With PBE, we obtain for CdAl$_{4}$ in R$\bar{3}$m, #166 a volume per atom of 18.0 A^3/atom. As measured, Al2O3 (C2/m) has a volume of 9.37 Å³/atom (diffraction). With MACE-MPA-0+D3(BJ) (machine-learned potential), we obtain for theta-Al$_{2}$O$_{3}$ a volume per atom of 9.5 A^3/atom. Measurements on LiCl (Fm-3m) find a volume of 17.00 Å³/atom (diffraction). Calculations on rock-salt LiCl in Fm-3m with PET-MAD-S 1.6 (machine-learned potential) yield a volume per atom of 16.8 A^3/atom. With MACE-MPA-0 (machine-learned potential), we obtain for TiVCo$_{4}$Sn$_{2}$ in P4/mmm, #123 a volume per atom of 13.7 A^3/atom. Calculations on InGaMgO4 in R3m with MACE-MPA-0 (machine-learned potential) yield a volume per atom of 12.1 A^3/atom. Calculations on BaSnTi2O6 in I4mm with PBE yield a volume per atom of 14.6 A^3/atom. In the lab, TiTe2 (P-3m1) shows a volume of 26.76 Å³/atom (diffraction). With rev-vdW-DF2, we obtain for 1T-TiTe2 in P-3m1 a volume per atom of 26.7 A^3/atom. With PBE, we obtain for SnZn$_{4}$O$_{5}$ in I$\bar{4}$, #82 a volume per atom of 13.8 A^3/atom. In the lab, MoO2 (P42/mnm) shows a volume of 11.02 Å³/atom (diffraction). With CHGNet 0.3.0 (machine-learned potential), we obtain for tetragonal MoO$_{2}$ a volume per atom of 12.2 A^3/atom. When V2O5 (Pmmn) is measured, the volume is 12.80 Å³/atom (292 K, diffraction). Calculations on orthorhombic V$_{2}$O$_{5}$ in Pmmn, #59 with r²SCAN yield a volume per atom of 12.6 A^3/atom. With PET-OMat-S (machine-learned potential), we obtain for CoAl5 in P2/m a volume per atom of 14.7 A^3/atom. Calculations on CuGaSeS in P4/mmm, #123 with PBEsol yield a volume per atom of 16.7 A^3/atom. In the lab, GeSe (Pnma) shows a volume of 22.91 Å³/atom (diffraction). Calculations on GeSe in I4/mmm, #139 with LDA yield a volume per atom of 20.8 A^3/atom. Calculations on Hf$_{2}$Sn$_{2}$S$_{3}$Se$_{5}$ in Cm, #8 with r2SCAN+D3(BJ) yield a volume per atom of 24.8 A^3/atom. When InN (P63mc) is measured, the volume is 15.39 Å³/atom (diffraction). With r²SCAN, we obtain for InN a volume per atom of 15.6 A^3/atom. Experiment gives NaAlGe (P4/nmm) a volume of 21.46 Å³/atom (diffraction). With PBEsol, we obtain for NaAlGe in P4/nmm, #129 a volume per atom of 21.1 A^3/atom. Experiment gives PbSO3 (P21/m) a volume of 14.77 Å³/atom (diffraction). Calculations on scotlandite (PbSO$_{3}$) with MACE-MPA-0 (machine-learned potential) yield a volume per atom of 15.8 A^3/atom. Calculations on BaEuTi$_{2}$O$_{6}$ in I$\bar{4}$2m, #121 with LDA yield a volume per atom of 11.7 A^3/atom. Calculations on ordered Ga$_{0.75}$Al$_{0.25}$As in R3m, #160 with PET-OMAD-S (machine-learned potential) yield a volume per atom of 22.8 A^3/atom. With LDA, we obtain for TiNbO4 in Cm a volume per atom of 12.2 A^3/atom. With MEAM (force field), we obtain for Mg$_{3}$Al in P6$_{3}$/mmc, #194 a volume per atom of 21.5 A^3/atom. With PET-OMat-S+D3(BJ) (machine-learned potential), we obtain for Pt4SeS7 in P3m1 a volume per atom of 17.6 A^3/atom. Calculations on Hg$_{4}$S$_{2}$SeTe in Cm, #8 with Stillinger-Weber (force field) yield a volume per atom of 27.8 A^3/atom. When InSb (F-43m) is measured, the volume is 33.85 Å³/atom (diffraction). With LDA, we obtain for wurtzite InSb a volume per atom of 34.0 A^3/atom. Calculations on InAlO3 in C2/m with MACE-MPA-0 (machine-learned potential) yield a volume per atom of 12.2 A^3/atom. Calculations on SnSi$_{2}$O$_{6}$ in C2, #5 with MACE-MPA-0 (machine-learned potential) yield a volume per atom of 14.9 A^3/atom. Calculations on BaSrH$_{3}$NSe$_{6}$ in P$\bar{6}$2c, #190 with r²SCAN yield a volume per atom of 23.4 A^3/atom. With r²SCAN, we obtain for Al$_{4}$SbPAs$_{2}$ in Pm, #6 a volume per atom of 23.8 A^3/atom. Calculations on ordered CsBr$_{0.5}$Cl$_{0.5}$ in Fm$\bar{3}$m, #225 with PET-OMAD-S (machine-learned potential) yield a volume per atom of 35.9 A^3/atom. Calculations on CdHg$_{3}$STe$_{3}$ in Pmm2, #25 with PBE yield a volume per atom of 34.1 A^3/atom. Calculations on SnPb$_{3}$O$_{4}$ in I4mm, #107 with r2SCAN+rVV10 yield a volume per atom of 19.2 A^3/atom. Calculations on WMo$_{2}$S$_{3}$Se$_{3}$ in Cm, #8 with PBE+D3(BJ) yield a volume per atom of 18.5 A^3/atom.